How well do first-principles methods describe Nd4InSbS9 (P43212)?

Lattice constant c
- calculated, HSE06+D3: 27.59 Å
- calculated, r²SCAN: 28.03 Å
- calculated, PBEsol: 27.7 Å
- calculated, r2SCAN0: 27.95 Å
- calculated, HSE06: 27.94 Å
- calculated, RPBE: 28.38 Å
- calculated, PBE+D3: 27.82 Å
- calculated, PBE: 28.09 Å
- calculated, LDA: 27.49 Å
- calculated, SCAN: 27.98 Å
- calculated, PBE0: 27.94 Å
- calculated, r2SCAN+D4: 27.95 Å
- calculated, r2SCANh: 28 Å
- calculated, LAK: 28.37 Å
- expt.: 27.829 Å (293 K, diffraction)

Volume
- calculated, r2SCAN0: 24.2 Å³/atom
- calculated, LDA: 22.61 Å³/atom
- calculated, AM05: 23.48 Å³/atom
- calculated, SCAN: 24.13 Å³/atom
- calculated, HSEsol: 23.4 Å³/atom
- calculated, HSE06+D3: 22.93 Å³/atom
- calculated, PBE0: 24.22 Å³/atom
- calculated, LAK: 25.34 Å³/atom
- calculated, PBE: 24.56 Å³/atom
- calculated, vdW-DF2: 26.42 Å³/atom
- calculated, BLYP: 26.46 Å³/atom
- calculated, HSE06: 24.24 Å³/atom
- calculated, r²SCAN: 24.34 Å³/atom
- calculated, PBEsol: 23.23 Å³/atom
- expt.: 23.53 Å³/atom (293 K, diffraction)

Lattice constant a
- calculated, r2SCAN+rVV10: 10.13 Å
- calculated, r2SCAN+D4: 10.16 Å
- calculated, revPBE+D3: 9.998 Å
- calculated, AM05: 10.08 Å
- calculated, PBEsol: 10.03 Å
- calculated, PBE: 10.24 Å
- calculated, r²SCAN: 10.21 Å
- calculated, HSE06+D3: 9.988 Å
- calculated, LDA: 9.935 Å
- calculated, rVV10: 10.24 Å
- calculated, LAK: 10.35 Å
- calculated, HSE06: 10.2 Å
- calculated, r2SCAN0: 10.19 Å
- calculated, PBE0: 10.2 Å
- expt.: 10.072 Å (293 K, diffraction)